GGA-PBEsol predicts that Ni2Au (C2/m) (remark: doubtful: it includes the strain energy of another functional's geometry) has an E_f of 0.16 eV atom⁻¹.
rVV10 gives Ge2 Sc2 Se5 (P3̄m1, no. 164) an a of 3.971 Å, a c of 16.07 Å, a crystallographic density Dx of 4.768 g/cm^3, a mean nearest-neighbour distance of 2.756 Å and a mean interatomic distance between scandium and its 6 nearest neighbouring atoms of 2.773 Å.
r²SCAN predicts that O3 Pb1 Zr1 (P4mm, no. 99) has a volume per atom of 14.6 A^3/atom. As measured, O3 Pb1 Zr1 (Pbam) has a volume of 14.27 Å³/atom (100 K, diffraction).
DFT-LDA predicts that rutile-type IrO₂ has an electronic DOS in a window of about ±0.4 eV centered on the Fermi energy of 0.461 states/eV per atom.
GGA-PBE predicts that Al6 As2 Ge1 In1 P6 (P1, no. 1) (small pair separation) has an a of 7.995 Å, a lattice constant b of 8.033 Å, a c of 11.82 Å and a shortest Ge–Ge distance of 3.879 Å.
DFT-LDA gives a (100) slab of ordered Si₀.₅Sn₀.₅ (Pmma, no. 51) (12.4-Å-thick slab passivated with hydrogen) a calculated band-gap energy of 0.72 eV.
GGA-PBE gives a (112̄0) slab of Ag1 Al4 Co1 (R3̄m, no. 166) (6.2 Å slab) a WF of 4.45 eV.
DFT-LDA gives a (111) slab of Ni (4.0 Å slab) a surface energy per unit area of 2.51 J/m2. Experiment gives Ni (Fm-3m) a mean surface energy of 1.94 J/m² (at melting point, in vacuum, zero creep).
rev-vdW-DF2 predicts that ordered W₀.₅Mo₀.₅O₃ (Pm, no. 6) has an E_f of -2.15 eV atom⁻¹.
PBE+D3(BJ) gives a (100) slab of ordered Ga₀.₈Al₀.₂As (Imm2, no. 44) (6.0 Å slab) an electron affinity (EA) of 4.62 eV.
PBE+D3(BJ) predicts that an ultrathin sheet of Br1 P1 Zn2 (R3m, no. 160) (layer number N = 1) has an energy of cleavage of 0.30 J/m2.
PBE+D3(BJ) gives Bi1 Sb3 Te6 (Cm, no. 8) an a of 7.451 Å, a lattice constant b of 4.302 Å and a c of 20.11 Å.